r²SCAN+D4 run on BiZnAsBr2 (space group Pm) finished: theoretical density = 5.29 g/cm^3, energy relative to competing phases = 68 meV atom⁻¹
HSE06 run on cubic CaSiO₃ perovskite finished: ΔE_f = -2.91 eV/atom [expt.: CaSiO3 (β, P-1): formation enthalpy -3.3906 eV/atom (298 K)]
HSE06 run on AgTaSe₂ (space group P6₃mc) finished: computed energy gap = 0.00 eV
derived from G₀W₀@r²SCAN (with r²SCAN's spin-orbit coupling added) run on ZrOTe (space group P4/nmm) finished: computed absolute offset from 0.8 eV of the G₀W₀ energy gap E_g including spin-orbit interaction = 0.57 eV
r²SCAN+rVV10 run on ZnAlSbTe (space group Pmn21) finished: magnetic moment = 0.00 Bohr magnetons per atom
r²SCAN+rVV10 run on GeP2 (space group I-42m) finished: electron effective mass m* = 0.42 mₑ
HSE06 run on 1T-ZrS2 (space group P-3m1) finished: computed energy gap = 1.67 eV [expt.: band gap 1.78 eV (single crystal, optical absorption)]
HSE06 run on NaTaSeF₄ (space group Cc) finished: computed minimum direct band gap = 2.76 eV
HSE06 run on Pb2CdWO6 (space group R3) finished: volume = 14.3 Å³/atom
PBEsol run on ThPa3Co4Sn4 (space group I-42m) finished: ρ(300 K) = 189.9 μΩ cm
phonons alone in r²SCAN, at 300 K run on ZrNiPt₂ (space group I4/mmm) finished: mean free path of conduction electrons at room temperature with the r2SCAN meta-GGA = 11.1 nm
r2SCAN run on HoCoIn₅ (space group P4/mmm) finished: ΔE_f = -0.30 eV/atom
r2SCAN run on AgCuS (space group Cmme) finished: theoretical density = 5.55 g/cm^3, energy relative to competing phases = 32 meV atom⁻¹, energy of cohesion = 3.40 eV/atom [expt.: AgCuS (stromeyerite, Cmcm): density 6.26 g/cm³ (from X-ray cell)]
r2SCAN run on KInCl₃ (space group P312) finished: theoretical density = 2.40 g/cm^3, energy relative to competing phases = 58 meV atom⁻¹, energy of cohesion = 3.08 eV/atom
r2SCAN run on MgRh₂H₂ (space group I4/mmm) finished: computed energy gap = 0.00 eV
HSE06 run on KInC₂O₆ (space group C2/c) finished: computed energy gap = 1.09 eV
PBE run on CaCuH₃ (space group Pm3̄m) finished: magnetic moment = 0.00 Bohr magnetons per atom
a learned potential, which relaxed it where DFT didn't run on K₂Zr₂P₂O (space group I4/mmm) finished: MLIP-relaxed volume = 22.12 Å³/atom, MLIP formation energy of the MLIP-relaxed structure = -1.440 eV/atom, energy above hull after MLIP-only relaxation = 132 meV atom⁻¹
r²SCAN+rVV10 with independent particles and HSE06's gap run on NbOCl2 (space group C2), gap: HSE06, wavelength: 468, thickness: 500 finished: α(468 nm) = 0.47 per μm, maximum theoretical power conversion efficiency (PCE) of a solar absorber layer 500 nm thick = 13.3 %, ε_∞ (IPA) = 5.17
r2SCAN run on Li₈Ca₃MgF₁₆ (space group P4/nmm) finished: ΔE_f = -3.56 eV/atom
r2SCAN run on Li₃Ga₂ (space group R3̄m) finished: ω_log (r2SCAN) = 17.9 meV, defect-free London length λ_L with the r2SCAN functional = 40 nm, coherence length ξ of the defect-free superconductor calculated with the r2SCAN functional = 6458 nm, r2SCAN product λ⟨ω²⟩ of EPC constant and mean square phonon frequency = 228 meV²
PBEsol, quasi-harmonic to first order run on Sm₂CdGe₂ (space group P4/mbm) finished: direction-averaged linear CTE at room temperature from PBEsol = 13.3 10⁻⁶/K, linear thermal expansivity α averaged from 300 K to 1000 K using the PBEsol functional = 13.6 10⁻⁶/K, GGA-PBEsol mean Grüneisen coefficient at room temperature = 1.75, PBEsol temperature derivative of pressure at constant volume at room temperature = 3.13 MPa/K
isotropic Eliashberg theory in PBEsol run on Na₂B₃C₃ (space group P6̄2m) finished: T_c (isotropic Migdal–Eliashberg) = 33.7 K
r²SCAN+rVV10 run on EuCl₉ (space group R3̄) finished: volume = 28.4 Å³/atom